Simulation summary

beta-MoSi2 (space group P6222) | TPSS (remark: doubtful: the gap is so narrow that the bands may be crossed or inverted) | calculated band gap: 0.09 eV
HgMg2Se3 (space group P-3m1) | LDA (VWN) | calculated band gap: 0.00 eV
BiSeCl (space group Pnma, #62), applied [010]–[001] shear of +3.38% | DFT-PBE | calculated band gap: 1.58 eV
MgCdZn2O4 (space group Amm2, #38), +2% uniaxial deformation along [100], cell otherwise fixed | DFT-PBEsol | calculated band gap: 0.67 eV
ordered SnS1.25Se0.75 (space group Cm, #8), uniaxial strain ∥ [010]: -3.6% | HSE06@PBE | calculated band gap: 0.90 eV [experimental value: unstrained SnS1.25Se0.75 (alloy, P-3m1): optical gap 1.71 eV (300 K, piezoreflectance)]
GaAl2P3 (space group P3m1, #156), fixed GaAl2As3 cell | LDA (VWN) | calculated band gap: 1.28 eV
Sc2FeBiO6 (space group R3, #146) | DFT-PBE (remark: doubtful) | calculated band gap: 0.93 eV
Hg2SSe (space group P3m1), on the lattice of Cd2SSe | DFT-PBEsol | calculated band gap: 0.00 eV
MgHfO3 (space group R3c, #161) | DFT-r2SCAN | calculated band gap: 5.85 eV
ordered CoGe0.125Si0.875 (space group R3, #146) | DFT (LDA) | calculated band gap: 0.00 eV
ordered CdSe0.5Te0.5 (space group P-4m2, #115) | HSE06@PBE | calculated band gap: 1.15 eV
Pd3NiSi8 (space group Pmmm, #47) | DFT-PBEsol | calculated band gap: 0.00 eV
hexagonal La2O2S (space group P-3m1) | SCAN | calculated band gap: 3.42 eV
Ga2AlInSb4 (space group Pmm2, #25) | LAK | calculated band gap: 0.32 eV
Sn2SO, sheet, -1% biaxial strain in its plane | HSE06@PBE | calculated band gap: 2.02 eV
ZnS (space group P6222, #180) | HSE06@PBE | calculated band gap: 2.63 eV [experimental value: ZnS (β (cubic)): band gap 3.6 eV (direct)]